Simulation summary

[PBE] β-Ni3Sb [Fm-3m], compare: mixture: DFT-PBE atomic volume = 13.07 Å³/atom, PBE formation energy = -0.089 eV atom⁻¹ [experiment: Ni3Sb (Pmmn): volume = 13.02 Å³/atom (diffraction); Ni3Sb (δ, Pmmn): formation enthalpy = -75.3 kJ/mol, or -0.195 eV/atom]
[r2SCAN] Ni3Be2Si4 [I4/mmm]: E_form = -0.23 eV atom⁻¹
[PBE0] sodium cyanate [R3m]: magnetization M = 0.00 μ_B/atom
[isotropic Eliashberg theory in PBEsol] LuTl3 [Pm-3m]: Tc (isotropic Migdal–Eliashberg) = 1.3 K
[r2SCAN] Zr3Ru [P4/mmm]: E_form = -0.32 eV atom⁻¹
[r²SCAN+rVV10] ScHfI6 [R3] (remark: the magnetic order is undecided): site magnetic moment (max.) = 0.36 μ_B, μ_0M_s = 0.04 T, absolute value of the spin polarization at EF = 100 %, energy gain of the FM state over the most stable alternative spin configuration = 2 meV per magnetic atom
[HSE06] Tl2O [R-3m]: calculated minimum direct band gap = 0.78 eV, calculated Eg (with SOC) = 0.66 eV
[r²SCAN+rVV10] TlMo3Te3 [P63/m]: volume per atom = 25.8 Å³/atom [experiment: volume = 25.20 Å³/atom (diffraction)]
[r²SCAN+rVV10] CsLi(N3)2 [Cmcm]: volume per atom = 18.6 Å³/atom
[PBEsol with the coupling to phonons] RaSr4 [I4/m]: Sommerfeld constant γ = 13.36 mJ/(mol K²)
[self-consistent phonons (a learned potential corrected by PBEsol, on DFT's structure as the potential relaxed it when warm)] ordered PbBr0.5Cl1.5 [R3m], temperature: 300: static ω_min in the superlattice (300 K, SCPH, PBEsol-corrected MLIP) = 14 cm⁻¹, static frequency of the softest cell-doubling phonon at 300 K (SCPH, PBEsol-corrected potential) = 14 cm⁻¹, lowest optical phonon frequency at Γ in the static limit at 300 K from SCPH with a PBEsol-corrected interatomic potential = 29 cm⁻¹, static frequency of the lowest zone-centre optic mode, provided it is polar, at 300 K from SCPH using a potential corrected to PBEsol = 29 cm⁻¹, anharmonicity measure σ at 300 K (SCPH, PBEsol-corrected potential) = 0.47, average atomic volume at 300 K calculated within SCPH on a PBEsol-corrected potential = 29.66 Å³/atom
[r2SCAN] TlTaS2 [P-6m2]: minimum plasma frequency over polarization directions = 3.06 eV, solar absorptance of a flat surface = 56 %, plasmonic quality factor −ε1/ε2 at 633 nm = 0.00, R at 633 nm = 36 %, daylight transmittance at a film thickness of 10 nm = 57 %
[r2SCAN] ordered In0.5Ga0.5Se [R3m]: ρ = 5.04 g cm⁻³, formation energy with respect to competing phases = 30 meV/atom, energy of cohesion = 3.23 eV atom⁻¹
[r2SCAN] ThMgAs2 [R-3m]: volume per atom = 24.8 Å³/atom
[r²SCAN+rVV10 with independent particles and HSE06's gap] TeBr2Cl2 [I-42m]: high-frequency dielectric constant ε∞ in the independent-particle approximation = 4.87, V-number = 9.8, polarization anisotropy of the absorption onset = 0.04 eV, linear absorption coefficient at a wavelength of 589 nm = 0.00 per μm
[r2SCAN] Nb2O [P-31m]: ρ = 8.17 g cm⁻³, formation energy with respect to competing phases = 187 meV/atom, energy of cohesion = 6.53 eV atom⁻¹, D(EF) = 0.42 per eV per atom
[PBEsol] ScCoGa5 [P4/mmm]: resistivity of a square wire of width 8 nm at 300 K = 24.3 micro-ohm cm
[r²SCAN+rVV10] 1T-tin diselenide [P-3m1]: electron density-of-states effective mass = 1.26 m_0, minimum directional electron effective mass = 0.31 m_0, electron effective mass in the heaviest direction = 0.49 m_0, vertical energy gap from the conduction band edge to the next band up = 3.75 eV, hole DOS mass = 4.92 m_0, hole effective mass in the lightest direction = 0.64 m_0 [experiment: electron mass = 2.9 m_e (trigonal, density-of-states)]
[r2SCAN] LiZnF3 [R3c]: Fröhlich coupling constant for electrons = 3.68, large electron polaron binding energy = 227.7 meV, ⟨ħω_LO⟩ = 59 meV, clamped-ion dielectric constant ε∞ for polaron modeling = 2.27, static dielectric constant used in the polaron calculation = 8.4
[r²SCAN+rVV10] KTlO [P21/m]: volume per atom = 23.9 Å³/atom [experiment: KTlO (C2/m): volume = 23.41 Å³/atom (diffraction)]
[a learned potential, at 300 K with vibrations, on a structure that the potential relaxed and DFT didn't] copper(I) selenide [P43212]: volume at 300 K from a machine-learned potential including vibrational effects = 16.78 Å³/atom [experiment: Cu2Se (F-43m): volume = 16.60 Å³/atom (diffraction)]
[HSE06 with spin-orbit coupling] NaAsS2 [P21/c]: calculated band-gap energy = 1.91 eV [experiment: band gap = 2.23 eV]
[HSE06] Li2AuBi [F-43m]: calculated band-gap energy = 0.00 eV
[Boltzmann equation in r²SCAN] LaZnPO [P4/nmm], temperature: 300: average lattice thermal conductivity at 300 K from the Boltzmann transport equation with r2SCAN = 7.69 W m⁻¹ K⁻¹